Simulation summary

## Hg2Mg4SeTe5 (P3m1), +0.8% uniaxial strain along [11-20]
evGW@r2SCAN results
computed smallest direct gap: 0.841 eV

## LaOBr (lanthanum oxybromide) (#129)
GW (G0W0@r2SCAN) results
computed smallest direct gap: 6.907 eV
experimental value: band gap 5.35 eV (powder, diffuse reflectance)

## PbSnSSe (R3m)
HSE06 results
computed smallest direct gap: 0.303 eV

## GaS (gallium(II) sulfide) (#58)
RS-DDH results
computed smallest direct gap: 3.096 eV
experimental value: GaS (P63/mmc): smallest direct gap 2.92 eV (modulated reflectance at room temperature)

## Al2 Mg2 S2 Se3 (#164), -4.5% [1-100] uniaxial strain
PBEsol+D4+SOC results
computed smallest direct gap: 1.353 eV

## Mo1 O6 Pb3 (#148)
LDA results
computed smallest direct gap: 1.161 eV

## F6 K1 Li1 Zr1 (#149)
HSE06 results
computed smallest direct gap: 9.502 eV
shear modulus (Hill average): 12.19 GPa
Young's modulus (Hill average): 31.51 GPa
elastic constant C11: 49.67 GPa
elastic constant C12: 22.30 GPa
elastic constant C13: 14.84 GPa

## Be2 Sn1 Te5 Zn2 (#44)
PBEsol results
computed smallest direct gap: 0.855 eV

## CaTe (F-43m)
RS-DDH results
computed smallest direct gap: 4.549 eV

## CaSrBiAsO6 (R3)
HSE06 results
computed smallest direct gap: 3.990 eV

## K2 Mg1 S4 Sn1 (#121), at the lattice parameters of K₂MgGeS₄
LDA results
computed smallest direct gap: 2.559 eV

## BaS₃ (barium trisulfide) (#41)
HSE06 results
computed smallest direct gap: 2.191 eV
experimental value: BaS3 (P-421m): optical gap 2.6 eV (give or take 0.1, at room temperature, from a Tauc plot of transmittance, on a polycrystalline film)

## As2 B7 N5 (#119), at the lattice parameters of B₇N₅P₂
HSE06 results
computed smallest direct gap: 0.999 eV

## ordered In₀.₈Al₀.₂N (#160)
HSE06 results
computed smallest direct gap: 0.972 eV

## Ti2Sn2Te3SSe4 (P1), +1.2% shear strain between [010] and [001]
HSE06 results
computed smallest direct gap: 1.092 eV
energy relative to the unstrained cell: 0.140 meV/atom
shear stress: 0.112 GPa

## Cl1 F1 O6 S2 Sc2 (#6)
HSEsol results
computed smallest direct gap: 5.474 eV

## As1 Ba1 H1 (#11)
PBEsol results
computed smallest direct gap: 0.439 eV

## Cd2 Mg1 O6 W1 (#146), P = 7.5 GPa
HSE06 results
computed smallest direct gap: 4.210 eV

## Ca1 O6 Pb1 Sr1 Zr1 (#146), -0.8% [1-100] uniaxial strain
HSE06 results
computed smallest direct gap: 4.095 eV

## Ba2AuP (Fm-3m)
evGW0@r2SCAN results
computed smallest direct gap: 1.368 eV

## Cs1 K1 Se1 (#131), at the lattice parameters of CsRbSe
mBEEF results
computed smallest direct gap: 2.221 eV

## KCuTe (P63/mmc)
PBEsol0 results
computed smallest direct gap: 2.069 eV

## Ag₂CdI₄ (silver cadmium iodide) (#121)
vdW-DF-cx results
computed smallest direct gap: 1.682 eV

## C1 Li1 N1 O1 (#148)
r2SCAN results
computed smallest direct gap: 5.482 eV